{"formula": "ZnCu2SiSe2S2", "sg": "C2", "xc": "HSE", "calculated band gap [eV]": 2.46}
{"formula": "Ta6ReAu intermetallic", "sg": "P4/mmm", "xc": "r2SCAN+rVV10", "calculated band gap [eV]": 0.00}
{"formula": "orthorhombic strontium hafnium oxide", "sg": "Pnma", "xc": "DD-r2SCANH with spin-orbit coupling", "calculated band gap [eV]": 6.85, "lab value": "SrHfO3 (Pnma): band gap 6.1 eV (film, spectroscopic ellipsometry)"}
{"formula": "Nb7CrSi8O32", "sg": "I-42m", "xc": "HSE", "calculated band gap [eV]": 0.00}
{"formula": "Be16Si15CAs16P16", "sg": "P1", "xc": "r2SCANh", "calculated band gap [eV]": 1.76}
{"formula": "Fe3Co3Si2 (iron cobalt silicide)", "sg": "R3m", "xc": "r2SCAN+rVV10", "calculated band gap [eV]": 0.00}
{"formula": "AlCdAsSe", "sg": "R3m", "xc": "HSE", "calculated band gap [eV]": 0.00}
{"formula": "TiPrSbO6", "sg": "P312", "xc": "HSE", "remark": "4f levels left out", "calculated band gap [eV]": 4.69}